Within r²SCAN+rVV10, Ga3InSe3Te (#156) (remark: without LO-TO splitting) is found to have a maximum zone-center phonon frequency (no LO-TO splitting) of 297 cm⁻¹.
Within PET-OMat-S (machine-learned potential), a nanosheet of S2Ta (isotropic in-plane strain of +0.75%) (remark: without LO-TO splitting) is found to have a maximum zone-center phonon frequency (no LO-TO splitting) of 356 cm⁻¹.
GeSi2 (#44) was studied in DFT (r2SCAN) (remark: without LO-TO splitting), where its maximum zone-center phonon frequency (no LO-TO splitting) equals 486 cm⁻¹.
Within DFT (PBE), ordered Ge0.125Si0.875 (#215) (under biaxial strain of -0.75% in the (001) plane) (remark: without LO-TO splitting) is found to have a maximum zone-center phonon frequency (no LO-TO splitting) of 501 cm⁻¹.
Ga2AlAs2Sb (Imm2) (-2.25% uniaxial strain along [100]) was studied in DFT-LDA (remark: without LO-TO splitting), where its maximum zone-center phonon frequency (no LO-TO splitting) equals 371 cm⁻¹.
rhombohedral MoS2 was studied in GFN1-xTB (tight binding) (remark: doubtful: it relaxed to a cell whose proportions differ from the given one's by over 8%; without LO-TO splitting), where its maximum zone-center phonon frequency (no LO-TO splitting) equals 403 cm⁻¹. Experiment gives MoS2 (P63/mmc) a highest zone-centre phonon of 470 cm⁻¹ (300 K, infrared reflectivity).
Within DFT (PBE), HfMoN2 (#187) (remark: without LO-TO splitting) is found to have a maximum zone-center phonon frequency (no LO-TO splitting) of 507 cm⁻¹.
wurtzite GaN (-2% strain applied along the [1-100] axis) was studied in GFN1-xTB (tight binding) (remark: without LO-TO splitting), where its maximum zone-center phonon frequency (no LO-TO splitting) equals 464 cm⁻¹. In experiments on unstrained GaN (P63mc), the highest zone-centre phonon is 692 cm⁻¹ (300 K, inelastic x-ray scattering).
Co8GeN (#111) was studied in PET-OMat-S (machine-learned potential) (remark: without LO-TO splitting), where its maximum zone-center phonon frequency (no LO-TO splitting) equals 734 cm⁻¹.
rock-salt ScS (Fm-3m) (+4.5% biaxial strain in the (111) plane, other dimensions held) was studied in DFT (PBE) (remark: without LO-TO splitting), where its maximum zone-center phonon frequency (no LO-TO splitting) equals 254 cm⁻¹.
Within PET-OMAD-S (machine-learned potential), AgInO (#123) (under 2.5 GPa pressure) (remark: doubtful: it relaxed to a cell whose proportions differ from the given one's by over 8%; without LO-TO splitting) is found to have a maximum zone-center phonon frequency (no LO-TO splitting) of 296 cm⁻¹.
Within DFT (PBE), BInN2 (#115) (remark: without LO-TO splitting) is found to have a maximum zone-center phonon frequency (no LO-TO splitting) of 865 cm⁻¹.
h-BN-type MgO (under 8 GPa pressure) was studied in DFT-LDA (remark: without LO-TO splitting), where its maximum zone-center phonon frequency (no LO-TO splitting) equals 598 cm⁻¹. In the lab, MgO (rocksalt, Fm-3m) at ambient pressure shows a highest zone-centre phonon of 396.5 cm⁻¹ (single crystal, 295 K, infrared reflectance).
Within PET-OMAD-S+D3(BJ) (machine-learned potential), ordered W0.5Mo0.5Se2 (#187) (under biaxial strain of +1.5% in the (0001) plane) (remark: without LO-TO splitting) is found to have a maximum zone-center phonon frequency (no LO-TO splitting) of 351 cm⁻¹.
Within SevenNet-l3i5 (machine-learned potential), BaCaO6Sn2 (#6) (remark: without LO-TO splitting) is found to have a maximum zone-center phonon frequency (no LO-TO splitting) of 709 cm⁻¹.
Within EAM (force field), AgAlCu2 (#187) (remark: without LO-TO splitting) is found to have a maximum zone-center phonon frequency (no LO-TO splitting) of 266 cm⁻¹.
ordered Mg0.25Zn0.75O (#12) was studied in SevenNet-l3i5 (machine-learned potential) (remark: without LO-TO splitting), where its maximum zone-center phonon frequency (no LO-TO splitting) equals 482 cm⁻¹.
Within DFT (PBEsol), Mg2O3Zn (#164) (remark: without LO-TO splitting) is found to have a maximum zone-center phonon frequency (no LO-TO splitting) of 597 cm⁻¹.
Within SevenNet-0 (machine-learned potential), MoReC2Se2 (P2/m) (remark: doubtful: it relaxed to a cell whose proportions differ from the given one's by over 8%; without LO-TO splitting) is found to have a maximum zone-center phonon frequency (no LO-TO splitting) of 765 cm⁻¹.
Within MACE-MPA-0 (machine-learned potential), Ga4Al2P5Sb (Cm) (remark: without LO-TO splitting) is found to have a maximum zone-center phonon frequency (no LO-TO splitting) of 420 cm⁻¹.
AsGaIn2Sb2 (#156) (under 3 GPa pressure) was studied in PET-OMat-S+D3(BJ) (machine-learned potential) (remark: without LO-TO splitting), where its maximum zone-center phonon frequency (no LO-TO splitting) equals 225 cm⁻¹.
Within DFT (PBEsol), AlInO3 (#155) (+0.75% strain applied along the [0001] axis) (remark: without LO-TO splitting) is found to have a maximum zone-center phonon frequency (no LO-TO splitting) of 666 cm⁻¹.
Within MACE-MPA-0 (machine-learned potential), Pb2SnTi3O9 (P4/mmm) (remark: without LO-TO splitting) is found to have a maximum zone-center phonon frequency (no LO-TO splitting) of 675 cm⁻¹.
Within EAM (force field), Ni2PdPt (#160) (remark: without LO-TO splitting) is found to have a maximum zone-center phonon frequency (no LO-TO splitting) of 278 cm⁻¹.